nickel disilicide (Fm-3m), neutral interstitial Si, 24-atom cell / GGA-PBEsol / average DOS within approximately ±0.4 eV of the Fermi level: 0.335 states/eV per atom
ZnPb3 (Pm-3m) / GGA-PBE (remark: doubtful) / average DOS within approximately ±0.4 eV of the Fermi level: 0.525 states/eV per atom
B2 ScAg (Pm-3m) / GGA-PBEsol / average DOS within approximately ±0.4 eV of the Fermi level: 0.950 states/eV per atom
TaNbW2S8 (Imm2) / vdW-DF-C09 / average DOS within approximately ±0.4 eV of the Fermi level: 0.345 states/eV per atom
intermetallic BaAl2 (Fd-3m), neutral Al-site vacancy, 24-atom cell / LDA / average DOS within approximately ±0.4 eV of the Fermi level: 0.545 states/eV per atom
tantalum carbide (P63mc) / GGA-PBEsol / average DOS within approximately ±0.4 eV of the Fermi level: 0.354 states/eV per atom
Pt (Fm-3m) / GGA-PBEsol (remark: doubtful: the average over energy may be far from the value at the Fermi level itself, and can even change the other way) / average DOS within approximately ±0.4 eV of the Fermi level: 1.502 states/eV per atom
A15 Nb3Rh / GGA-PBEsol / average DOS within approximately ±0.4 eV of the Fermi level: 0.903 states/eV per atom
NbMoS4 (P-6m2), neutral S vacancy (next to 3 Nb), 24-atom cell / LDA / average DOS within approximately ±0.4 eV of the Fermi level: 0.284 states/eV per atom
intermetallic MgAg2 (C2/m), neutral Ag-site vacancy (site 2 of 3), 36-atom cell / GGA-PBE / average DOS within approximately ±0.4 eV of the Fermi level: 0.319 states/eV per atom
HfZrCN (P3m1), neutral Zr-site vacancy, 36-atom cell / GGA-PBEsol / average DOS within approximately ±0.4 eV of the Fermi level: 0.309 states/eV per atom
HfReS2Se2 (P-6m2), Br incorporated on the S sublattice, 1 in 8 / LDA / average DOS within approximately ±0.4 eV of the Fermi level: 0.535 states/eV per atom
intermetallic Li4Rh2ZnPb (R3m), neutral Li-site vacancy (site 4 of 4), 32-atom cell / LDA / average DOS within approximately ±0.4 eV of the Fermi level: 0.353 states/eV per atom
ordered Ge0.5SiSn0.5C (P3m1), B incorporated on the C sublattice (next to 3 Si and 1 Sn), 1 in 8 / GGA-PBEsol / average DOS within approximately ±0.4 eV of the Fermi level: 0.107 states/eV per atom
alpha-zirconium monosilicide, Nb incorporated on the Zr sublattice, under -0.75% of biaxial strain in the (010) plane, 25% Nb / r²SCAN / average DOS within approximately ±0.4 eV of the Fermi level: 0.369 states/eV per atom
hexagonal rhenium diboride, Ga incorporated on the B sublattice, 1 in 16 / LAK / average DOS within approximately ±0.4 eV of the Fermi level: 0.203 states/eV per atom
CrMnO4 (Cmmm) / GGA-PBEsol / average DOS within approximately ±0.4 eV of the Fermi level: 0.391 states/eV per atom / spin polarization near the Fermi level: -64.13 % / largest atomic spin magnetic moment: 2.120 μ_B
TiNbN2 (I41/amd) / r²SCAN / average DOS within approximately ±0.4 eV of the Fermi level: 0.462 states/eV per atom
cobalt (Fm-3m), substitutional Mn, 12.5% Mn / r²SCAN / average DOS within approximately ±0.4 eV of the Fermi level: 0.694 states/eV per atom / spin polarization near the Fermi level: -51.41 % / M_tot per cell: 15.38 μ_B / largest atomic spin magnetic moment: 3.074 μ_B
Ti3C2F (P-4m2), P incorporated on the C sublattice, 1 in 8 / GGA-PBE / average DOS within approximately ±0.4 eV of the Fermi level: 0.672 states/eV per atom
TiHfCN (R3m), O incorporated on the N sublattice, 25% O / revTPSS / average DOS within approximately ±0.4 eV of the Fermi level: 0.309 states/eV per atom
CuInSSe (P3m1), Zr incorporated on the In sublattice, 1 in 9 / GGA-PBE / average DOS within approximately ±0.4 eV of the Fermi level: 0.277 states/eV per atom
MoCoSi (molybdenum cobalt silicide) (F-43m), Al incorporated on the Si sublattice, 25% Al / BLYP (remark: doubtful: the average over energy may be far from the value at the Fermi level itself, and can even change the other way) / average DOS within approximately ±0.4 eV of the Fermi level: 0.931 states/eV per atom / spin polarization near the Fermi level: 18.85 %
NbWSSe3 (P3m1), As incorporated on the Se sublattice (site 1 of 3), 1 in 12 / optB88-vdW / average DOS within approximately ±0.4 eV of the Fermi level: 0.434 states/eV per atom
Ni (Fm-3m) / revPBE / average DOS within approximately ±0.4 eV of the Fermi level: 1.486 states/eV per atom / spin polarization near the Fermi level: -66.95 % / largest atomic spin magnetic moment: 0.659 μ_B [lab value: ordered moment = 0.62 μB (for Ni, neutron scattering)]
ZrTi2N3 (zirconium titanium nitride) (I4/mmm), Mo incorporated on the Zr sublattice, 1 in 5 / GGA-PBEsol / average DOS within approximately ±0.4 eV of the Fermi level: 0.408 states/eV per atom
MnNiP (manganese nickel phosphide) (Pnma) / GGA-PBE / average DOS within approximately ±0.4 eV of the Fermi level: 0.582 states/eV per atom / spin polarization near the Fermi level: -44.28 % / largest atomic spin magnetic moment: 2.337 μ_B
WMoSe2Te2 (Pm), I substituting for Se (site 1 of 4), 25% I / LDA (remark: doubtful: the average over energy may be far from the value at the Fermi level itself, and can even change the other way) / average DOS within approximately ±0.4 eV of the Fermi level: 0.332 states/eV per atom
intermetallic Au2Ag3Pd3In2 (Pm) / PW91 / average DOS within approximately ±0.4 eV of the Fermi level: 0.321 states/eV per atom
ordered Hf0.5Ti0.5GeSi (F222) / GGA-PBE / average DOS within approximately ±0.4 eV of the Fermi level: 0.349 states/eV per atom
Ta3Ru5B2 (tantalum ruthenium boride) (P4/mbm), Hf incorporated on the Ta sublattice (8-fold site), 1 in 12 / rev-vdW-DF2 / average DOS within approximately ±0.4 eV of the Fermi level: 0.234 states/eV per atom
Hf3TaSe8 (hafnium tantalum selenide) (C2/m) / LDA / average DOS within approximately ±0.4 eV of the Fermi level: 0.278 states/eV per atom